First-principles data

ordered Hg₀.₅Zn₀.₅Se in #156, 12% unlike-species pairs, P3m1 ordering by DFT-PBE -> density ρ 6.494 g/cm³, ⟨dNN⟩ 2.571 angstrom, unit-cell edge length a 4.227 angstrom, c lattice constant 28.03 angstrom
BiVO₃ in #99 by DFT-PBE -> density ρ 8.106 g/cm³, ⟨dNN⟩ 2.028 angstrom, unit-cell edge length a 4.043 angstrom, c lattice constant 3.858 angstrom, average V-site bond length (5 nearest neighbors) 1.992 angstrom
RuWO₅ in #38 by DFT-PBEsol -> density ρ 6.758 g/cm³, ⟨dNN⟩ 1.881 angstrom, unit-cell edge length a 3.734 angstrom, lattice parameter b 3.908 angstrom, c lattice constant 12.29 angstrom, average Ru-site bond length (6 nearest neighbors) 1.956 angstrom
FeSi-type RuGe, -2% axial strain in the [110] direction by DFT-PBEsol -> density ρ 10.31 g/cm³, ⟨dNN⟩ 2.442 angstrom, minimum distance from Ge to its nearest neighbors 2.435 angstrom, longest center-to-vertex distance in the Ge coordination polyhedron 3.027 angstrom, strain averaged over the two transverse directions 0.627 %
Ba₂MnHgS₄ in #123, ferromagnetic (110) sheets with alternating magnetization by DFT-PBE -> density ρ 4.494 g/cm³, ⟨dNN⟩ 2.571 angstrom
Ca₂Ag₂CTe in #187 by DFT-PBEsol -> density ρ 5.573 g/cm³, ⟨dNN⟩ 2.664 angstrom, unit-cell edge length a 4.351 angstrom, c lattice constant 7.915 angstrom, average Ca-site bond length (13 nearest neighbors) 3.209 angstrom
TiTaNb₂Ir₈ in #160 by DFT-r2SCAN -> density ρ 16.77 g/cm³, ⟨dNN⟩ 2.642 angstrom, unit-cell edge length a 5.132 angstrom, c lattice constant 25.43 angstrom, average Ir-site bond length (6 nearest neighbors) 2.576 angstrom
ordered Ba₀.₅Sr₀.₅PbO₃ in #225 by DFT-PBEsol -> density ρ 7.877 g/cm³, ⟨dNN⟩ 2.308 angstrom, unit-cell edge length a 8.527 angstrom, average Pb-site bond length (6 nearest neighbors) 2.132 angstrom
CsAgO in I4/mmm, started as I4/m by DFT-PBEsol -> density ρ 5.407 g/cm³, ⟨dNN⟩ 2.338 angstrom, unit-cell edge length a 10.13 angstrom, c lattice constant 6.146 angstrom, shortest Ag nearest-neighbor distance 2.035 angstrom [experimental value: a = 10.243, c = 6.168 Å (diffraction); CsAgO (KAgO type, I-4): density = 5.26 g/cm³ (X-ray density)]
Cd₅HgS₂Se₄ in #156 by DFT-PBEsol -> density ρ 5.813 g/cm³, ⟨dNN⟩ 2.590 angstrom, unit-cell edge length a 4.255 angstrom, c lattice constant 20.82 angstrom, average Hg-site bond length (4 nearest neighbors) 2.640 angstrom
CaF2-type PtGa₂ by DFT-PBEsol -> density ρ 10.70 g/cm³, ⟨dNN⟩ 2.564 angstrom, unit-cell edge length a 5.922 angstrom, average Ga-site bond length (4 nearest neighbors) 2.564 angstrom [experimental value: a = 5.91 Å (C1 (fluorite or antifluorite type))]
PdNiSi₂ in #31 by DFT-PBEsol -> density ρ 6.930 g/cm³, ⟨dNN⟩ 2.334 angstrom, unit-cell edge length a 3.390 angstrom, lattice parameter b 5.366 angstrom, c lattice constant 5.830 angstrom, average Pd-site bond length (10 nearest neighbors) 2.574 angstrom
YCuOSe in #160 by DFT-PBEsol -> density ρ 5.906 g/cm³, ⟨dNN⟩ 2.223 angstrom, unit-cell edge length a 3.903 angstrom, c lattice constant 15.82 angstrom, average Cu-site bond length (6 nearest neighbors) 2.506 angstrom
Cd₂Bi in #194 by DFT-PBE -> density ρ 8.917 g/cm³, ⟨dNN⟩ 3.098 angstrom, unit-cell edge length a 5.487 angstrom, c lattice constant 6.196 angstrom, shortest Bi nearest-neighbor distance 3.098 angstrom
WMo₂VO₈ in #25 by rev-vdW-DF2 -> density ρ 6.823 g/cm³, ⟨dNN⟩ 2.009 angstrom, unit-cell edge length a 2.810 angstrom, lattice parameter b 9.887 angstrom, c lattice constant 4.859 angstrom, average O-site bond length (3 nearest neighbors) 2.015 angstrom
CdHg₂Zn₃O₆ in #8 by DFT-PBEsol -> density ρ 7.886 g/cm³, ⟨dNN⟩ 2.038 angstrom, unit-cell edge length a 18.70 angstrom, lattice parameter b 3.349 angstrom, c lattice constant 5.416 angstrom, lattice angle β of the conventional cell 90.42 °
HfWSn₂O₈ in #47 by DFT-PBEsol -> density ρ 8.195 g/cm³, ⟨dNN⟩ 2.030 angstrom, unit-cell edge length a 3.154 angstrom, lattice parameter b 6.790 angstrom, c lattice constant 6.887 angstrom, average Sn-site bond length (6 nearest neighbors) 2.108 angstrom
BaPbZr₂O₆ in #38 by DFT (LDA) -> density ρ 7.240 g/cm³, ⟨dNN⟩ 2.151 angstrom, unit-cell edge length a 8.265 angstrom, lattice parameter b 5.846 angstrom, c lattice constant 5.914 angstrom, average Pb-site bond length (11 nearest neighbors) 2.913 angstrom
ordered Ge₀.₂₅Si₀.₇₅O₂ in #65 by DFT-PBEsol -> density ρ 4.784 g/cm³, ⟨dNN⟩ 1.781 angstrom
V₄CN₃ in #221, -2.4% axial strain in the [001] direction by DFT-r2SCAN -> density ρ 6.238 g/cm³, ⟨dNN⟩ 2.008 angstrom, minimum distance from V to its nearest neighbors 2.008 angstrom, longest center-to-vertex distance in the V coordination polyhedron 2.067 angstrom, strain averaged over the two transverse directions 0.442 %
SnGe7Pb4 in P3m1 by DFT-PBEsol -> density ρ 6.874 g/cm³, ⟨dNN⟩ 2.615 angstrom, unit-cell edge length a 4.324 angstrom, c lattice constant 21.71 angstrom, average Pb-site bond length (4 nearest neighbors) 2.732 angstrom
cubic magnesium stannide by DFT-PBE -> density ρ 3.531 g/cm³, ⟨dNN⟩ 2.945 angstrom, unit-cell edge length a 6.802 angstrom, average Sn-site bond length (8 nearest neighbors) 2.945 angstrom [experimental value: density = 3.5 g/cm³ (cubic), a = 6.765 Å (antifluorite, 298 K)]
CsCl-type CoGa, +2% (110) biaxial strain by DFT-PBE -> density ρ 8.723 g/cm³, ⟨dNN⟩ 2.486 angstrom, minimum distance from Ga to its nearest neighbors 2.486 angstrom, longest center-to-vertex distance in the Ga coordination polyhedron 2.545 angstrom, lattice strain Δd/d0 of the (110) planes -1.594 %
cubic germanium monotelluride in #225 by rVV10 -> density ρ 5.878 g/cm³, ⟨dNN⟩ 3.047 angstrom, unit-cell edge length a 6.094 angstrom, shortest Ge nearest-neighbor distance 3.047 angstrom [experimental value: density = 6.16 g/cm³ (cubic, 298 K), a = 6.02 Å (diffraction)]